TaScSr$_{2}$O$_{6}$ (space group P4/mmm) by LDA → theoretical smallest direct gap 1.241 eV
Mg$_{3}$CTe (space group Pm$\bar{3}$m) by PBE0@PBE → theoretical smallest direct gap 2.084 eV
ordered Ga$_{0.5}$Al$_{0.5}$As (space group P3m1) by HSE06@PBE → theoretical smallest direct gap 1.569 eV
AgO$_{4}$I (space group I$\bar{4}$2m) by GW (G₀W₀@PBE) → theoretical smallest direct gap 2.499 eV
PbSi$_{7}$C$_{8}$ (space group P3m1) by r²SCAN → theoretical smallest direct gap 0.973 eV
beta-platinum(IV) oxide (space group Pnnm), +1.2% biaxial strain parallel to (001) by PBE → theoretical smallest direct gap 0.767 eV
wurtzite Si$_{0.5}$Ge$_{0.5}$ by r²SCAN → theoretical smallest direct gap 0.783 eV
MgCdTe2 (space group R3m) by HSE06 → theoretical smallest direct gap 2.184 eV
ZnS (zinc sulphide) (space group P6$_{3}$mc), +1.6% (0001) biaxial strain, out-of-plane dimension fixed by PBEsol → theoretical smallest direct gap 1.915 eV [measured: unstrained ZnS (zincblende, F-43m): band gap 3.8 eV (direct)]
Ba$_{3}$BAsO$_{3}$ (space group P6$_{3}$/mmc) by optB88-vdW → theoretical smallest direct gap 1.965 eV
Cd$_{2}$MgS$_{3}$ (space group P3m1), in the unit cell of MgZn$_{2}$S$_{3}$ by WC → theoretical smallest direct gap 1.804 eV
theta-aluminum oxide, under uniaxial strain of +0.8% in the [010] direction by HSE06@PBE → theoretical smallest direct gap 6.958 eV [measured: unstrained Al2O3 (α, R-3c): band gap 8.7 eV (single crystal)]
HfSi$_{3}$O$_{8}$ (space group P3m1) by r²SCAN → theoretical smallest direct gap 5.052 eV
B$_{5}$N$_{4}$P (space group R3m) by GFN1-xTB (tight binding) → theoretical smallest direct gap 1.708 eV
W2SSe3 (space group P3m1) by HSE06@PBE → theoretical smallest direct gap 1.861 eV
ordered Ge$_{0.25}$Si$_{0.75}$O$_{2}$ (space group P2/m) by PBE0@PBE → theoretical smallest direct gap 6.666 eV
Hf$_{2}$InLiO$_{6}$ (space group R3), under uniaxial strain of +1% in the [0001] direction by WC → theoretical smallest direct gap 3.868 eV
wurtzite zinc telluride by HSE06@PBE → theoretical smallest direct gap 2.227 eV [measured: ZnTe (P63mc): band gap 2.3 eV (nanostructure, micro-photoluminescence of single nanowires at room temperature)]
diamond (carbon), under uniaxial strain of -3% in the [001] direction by GW (G₀W₀@PBEsol) → theoretical smallest direct gap 6.762 eV [measured: unstrained C (diamond, Fd-3m): smallest direct gap 7.3 eV]
In2AlN3 (space group Cmc21), +3% biaxial strain in the (001) plane by HSE06@PBE → theoretical smallest direct gap 1.332 eV
ordered Ge$_{1.5}$Si$_{1.5}$N$_{4}$ (space group Cc) by HSE06@PBE → theoretical smallest direct gap 4.897 eV
GaB5N4P2 (space group Amm2), at 4.5 GPa by HSE06@PBE → theoretical smallest direct gap 1.135 eV
AlGaInN$_{3}$ (space group Cm) by PW91 → theoretical smallest direct gap 1.187 eV
CaH12O6Br2 (space group P321) by HSE06@PBE → theoretical smallest direct gap 5.479 eV